purple plague (Al2Au) (space group Fm-3m) by r²SCAN → DOS near EF (about ±0.2 eV) 0.293 states/eV per atom, mean magnitude of the group velocity on the Fermi surface 11.24 10⁵ m/s, temperature of fusion (T_fus) 1417 K; vs observed: melting point = 1060 °C, or 1333 K (CaF2 type)
GeSi2O6 (space group C2) by GGA-PBE → length of lattice vector a 8.802 Å, unit-cell parameter b 4.999 Å, unit cell dimension c 5.586 Å, mass density 3.037 g cm⁻³, mean nearest-neighbour distance 1.656 Å, conventional-cell β 90.66 degrees
rock-salt ScN (space group Fm-3m) by r²SCAN → average volume per atom 11.5 A^3/atom; vs observed: volume = 11.46 Å³/atom (diffraction)
barium molybdenum sulfide (BaMoS3) (space group P63/mmc), biaxially strained by -0.8% in the (11-20) plane by GGA-PBEsol → average volume per atom 21.8 A^3/atom
Cs2ClI (space group R-3m) by GGA-PBEsol → orientationally averaged effective hole mass (harmonic average) 1.589 m_e, Hill shear modulus 5.60 GPa, isotropic Young's modulus in the Voigt–Reuss–Hill (VRH) scheme 14.55 GPa, elastic stiffness coefficient c11 19.07 GPa, elastic stiffness coefficient c12 6.93 GPa
NiPt (space group R-3m) by AM05 → DOS near EF (about ±0.2 eV) 1.575 states/eV per atom, mean magnitude of the group velocity on the Fermi surface 3.214 10⁵ m/s, DOS spin polarization near EF -61.86 %, largest single-site spin moment (m_max) 0.728 Bohr magnetons; vs observed: Ni0.5Pt0.5 (alloy, Fm-3m): ordered moment = 0.28 μB (for Ni, magnetic diffuse neutron scattering)
zinc cadmium indium selenide (ZnCdIn4Se8) (space group C2) by r²SCAN → average volume per atom 28.4 A^3/atom
tantalum tungsten molybdenum sulfide (Ta2WMoS8) (space group Pmm2) by r²SCAN+D3(BJ) → DOS near EF (about ±0.4 eV) 0.373 states/eV per atom
A15 PbV3 by LDA (remark: doubtful: it includes the strain energy of another functional's geometry) → heat of formation 0.22 eV/atom
rock-salt InN (space group Fm-3m) by LDA → average volume per atom 12.2 A^3/atom; vs observed: InN (P63mc): volume = 15.39 Å³/atom (diffraction)
Mo4SSeTe6 (space group P3m1) by rSCAN (remark: doubtful: it includes the strain energy of another functional's geometry) → heat of formation -0.42 eV/atom
LaCsNF (space group R3m), uniaxial [11-20] strain of +3% by GGA-PBE → unit cell dimension c 21.40 Å, mass density 5.415 g cm⁻³, mean nearest-neighbour distance 2.653 Å, shortest La–neighbor distance in the first coordination shell 2.395 Å, maximum first-shell bond length around lanthanum 2.427 Å, mean lateral strain ε_lat -0.829 %
cadmium aluminum gallium sulfide (CdAlGaS4) (space group I-4), biaxially strained by -3% in the (110) plane by MACE-MPA-0 (machine-learned potential) → total energy per atom referenced to zero strain 11.00 meV per atom, avg. in-plane stress (+ = tension) -2.553 GPa
In4O4SSe (space group Pmmm), biaxially strained by -1% in the (001) plane by GGA-PBEsol → length of lattice vector a 3.567 Å, unit-cell parameter b 4.059 Å, unit cell dimension c 11.86 Å, mass density 6.136 g cm⁻³, mean nearest-neighbour distance 2.244 Å, shortest In–neighbor distance in the first coordination shell 2.145 Å
SnGaGe2 (space group Pmm2) by LDA (remark: doubtful: the k-mesh, or the interpolation on it, may be too coarse) → DOS near EF (about ±0.2 eV) 0.384 states/eV per atom
La2PbGeO6 (space group P4/mmm) by r²SCAN (remark: doubtful: it includes the strain energy of another functional's geometry) → heat of formation -2.06 eV/atom
lanthanum scandium oxide (LaScO3) (space group P3m1) by LDA → CBM effective mass 0.94 m_e
CoCuAl5 (space group Cm) by r²SCAN (remark: doubtful: it includes the strain energy of another functional's geometry) → heat of formation -0.11 eV/atom
Mo3WS2Se6 (space group Cm), biaxially strained by -3% in the (100) plane by r²SCAN+D3(BJ) → maximum first-shell bond length around sulfur 2.389 Å, lattice strain Δd/d0 of the (100) planes 1.347 %
Os-Ag-Zn-Ga compound Os2AgZn4Ga (space group R-3m) by GGA-PBE → average volume per atom 14.7 A^3/atom
HfVO4 (space group P-4m2) by GGA-PBE → mass density 7.800 g cm⁻³, length of lattice vector a 3.476 Å, unit cell dimension c 5.169 Å, average distance from the V site to its 4 nearest neighbors 1.952 Å
ferroelectric TaLiO3 (space group R3c), ε = +1% along [11-20], all other strain components zero by LDA → total energy per atom referenced to zero strain 0.765 meV per atom, tension-positive uniaxial stress 2.419 GPa
Al4P3N (space group P-43m) by GGA-PBE → lowest zone-centre optic mode frequency (negative when imaginary) 154.6 cm⁻¹, refractive index difference ne − no 0.000
BeCdSSe (space group P3m1) by MACE-MPA-0 (machine-learned potential) → Hill shear modulus 22.85 GPa, isotropic Young's modulus in the Voigt–Reuss–Hill (VRH) scheme 60.58 GPa, elastic stiffness coefficient c11 72.29 GPa, elastic stiffness coefficient c12 38.64 GPa, elastic stiffness coefficient c13 45.18 GPa, elastic stiffness coefficient c33 147.2 GPa
ZrHf2O6 (space group C222) by GGA-PBEsol (remark: without LO-TO splitting) → maximum zone-center phonon frequency (no LO-TO splitting) 951 cm⁻¹
3R-MoSe2 (space group R3m), biaxially strained by +2% in the (0001) plane by GFN1-xTB (tight binding) → theoretical Eg^dir 1.024 eV; vs observed: unstrained MoSe2 (P63/mmc): smallest direct gap = 1.54 eV (spectroscopic ellipsometry)
W4Se5Te3 (space group Cm), uniaxial [001] strain of +0.75% by MACE-MPA-0+D3(BJ) (machine-learned potential) → average volume per atom 22.4 A^3/atom
Al3InP4 (space group P-43m), -0.5% biaxial strain in the (001) plane by GGA-PBEsol → theoretical bandgap energy 1.60 eV
Sn2W2S4Te3Se, sheet by GGA-PBEsol → theoretical bandgap energy 0.00 eV
barium indium niobium oxide (Ba4InNbO8) (space group C2/m) by GGA-PBE → heat of formation -2.59 eV/atom
tungsten molybdenum selenide (WMoSe4) (space group C2/m), ε = -4.5% along [010], all other strain components zero by PBE+D3(BJ) → mean nearest-neighbour distance 2.509 Å, shortest Se–neighbor distance in the first coordination shell 2.506 Å, maximum first-shell bond length around selenium 2.537 Å
yttrium indium gallium oxide (YInGa2O6) (space group P-3m1) by MACE-MPA-0 (machine-learned potential) → heat of formation -2.36 eV/atom